Computed values

PET-MAD-S 1.6 (machine-learned potential) run on fluorite-type lutetium dihydride (remark: without LO-TO splitting) finished: ω_max(Γ) = 1245 cm-1; vs lab value: highest zone-centre phonon = 1200 cm⁻¹ (powder, Raman spectroscopy)
PET-OMAD-S (machine-learned potential) run on osmium dioxide (OsO2) [P4_2/mnm, tetragonal] (remark: without LO-TO splitting) finished: ω_max(Γ) = 730 cm-1; vs lab value: highest zone-centre phonon = 727 cm⁻¹ (rutile, B2g, highest of Raman-active modes only, Raman scattering)